MgCN2 in R-3m by PET-OMat-S (machine-learned potential) → atomic volume 11.2 A^3/atom
CaNi2LiZn2 in P-3m1 by MACE-MPA-0 (machine-learned potential) → compression modulus 52 GPa
AuBS2 in I-42d by r2SCAN+D3(BJ) (remark: without LO-TO splitting) → top zone-centre optical mode 631 cm^-1
Mg5Te6Zn in P31m by HSE06 (remark: doubtful: it includes the strain energy of another functional's geometry) → energy relative to the composition-weighted average of ZnTe and MgTe in their P63mc forms 5.455 meV atom⁻¹
CsKAsF6 in P3m1 by SevenNet-0 (machine-learned potential) → compression modulus 14 GPa
L12 Cu3Fe in Pm-3m by WC (remark: not the ground state) → minimum optical phonon frequency ω_min at the Γ point (imaginary modes negative) 169.9 cm^-1
Al3As2In3Sb4 in P3m1 by r2SCAN+rVV10 (remark: doubtful: it includes the strain energy of another functional's geometry) → E_f -0.25 eV/atom
ordered Sn0.5Ge0.25Si0.25 in P-6m2 by PBEsol → Debye temperature ΘD from the average sound velocity 284.4 K
Sr4SbPBr2 in I-4m2, at 1 GPa by PBEsol (remark: doubtful) → orientationally averaged electronic relative permittivity εr,∞ 6.972, zero-frequency electronic refractive index (directional average) 2.640
α-BaHfO8P2, +1.5% uniaxial strain parallel to [001] by r2SCAN (remark: without LO-TO splitting) → top zone-centre optical mode 1193 cm^-1
P2Sc3Se in Immm by HSE06 → D(E) averaged from about 0.2 eV below to about 0.2 eV above EF 0.235 states/eV per atom
Fe6GaIn2Ti3 in Immm by PBEsol → E_f -0.21 eV/atom
As2BaO8Zr in C2/m by SevenNet-l3i5+D3(BJ) (machine-learned potential) → E_f -2.19 eV/atom
Ba3Bi2Ca2O2 in P-4m2, constrained to the Sr3Ca2Bi2O2 lattice by HSE12s → minimum optical phonon frequency ω_min at the Γ point (imaginary modes negative) -126.2 cm^-1
ordered Hf1.5Zr0.5Rh in P4/mmm by PET-MAD-S 1.6 (machine-learned potential) → elastic stiffness coefficient c44 48.84 GPa, Poisson's ratio (Voigt–Reuss–Hill average) 0.353, longitudinal sound speed in the polycrystalline material 3.687 km/s, transverse sound velocity vt of the polycrystalline aggregate 1.758 km/s, Debye temperature ΘD from the average sound velocity 220.4 K
FeO3Sc in R-3c by vdW-DF-cx → D(E) averaged from about 0.2 eV below to about 0.2 eV above EF 0.545 states/eV per atom, spin polarization around the Fermi energy -98.31 %, largest atomic spin magnetic moment 0.873 Bohr magnetons; vs observed: FeO3Sc (R3c): ordered moment 3.71 μB (for Fe, roughly, at 5 K)